First-principles data

stannite Cu₂MnSnSe₄ by N12 => average volume per atom 23.0 A^3/atom
tetragonal BaAg₂Cl₈ (I422) by MS0 (remark: doubtful) => hole conductivity effective mass (directional harmonic mean) 2.985 m_0
orthorhombic TaTiSi₂ (Pmn2₁) by LAK (remark: doubtful: it includes the strain energy of another functional's geometry) => formation energy from the elements -0.56 eV per atom
Nb2CSe2 (R-3m) by SCAN+rVV10 => formation energy from the elements -0.88 eV per atom
Nb6RuSn (Pm-3) by PET-MAD-S 1.6 (machine-learned potential) => average volume per atom 17.8 A^3/atom
trigonal ZrSn₃S₃Se₅ (P3m1), keeping the TiSn₃S₃Se₅ lattice by HSE03 => calculated minimum vertical band gap 1.357 eV
tetragonal MoPt₂Au (P4/mmm), keeping the MoPt₂Cu lattice by DFT (r2SCAN) => average DOS within approximately ±0.2 eV of the Fermi level 0.489 states/eV per atom, average Fermi velocity 5.636 10⁵ m/s
trigonal InGaSbAs (P3m1) by DFT (r2SCAN) => calculated band gap Eg 0.00 eV
PtNO2F6 (Cmmm) by optPBE-vdW => average volume per atom 13.3 A^3/atom
Ca2Sn3O8 (C2/m), +1% uniaxial strain along [010] by PET-OMAD-S (machine-learned potential) => average volume per atom 13.9 A^3/atom
Cs2S (Fm-3m) by DFT (r2SCAN) => average volume per atom 45.4 A^3/atom [measured: Cs2S (Pnma): volume 39.93 Å³/atom (diffraction)]
orthorhombic InAl₃As₄ (Pmm2), keeping the InAl₃P₄ lattice by DFT (PBEsol) (remark: doubtful) => static dielectric constant 11.6
monoclinic Ba₂LaLuPd₄P₄ (C2/m) by HISS => calculated band gap Eg 0.00 eV
orthorhombic RhPdZnGa (Cmm2) by r2SCAN+SOC => average DOS within approximately ±0.4 eV of the Fermi level 0.324 states/eV per atom
tetragonal Y₂LaCu (P4mm) by DFT (PBEsol) => elastic-constant Debye temperature TD 212.8 K
trigonal PbSi₂Ge₃ (P3m1) by hybrid DFT (HSE06) => K0 65 GPa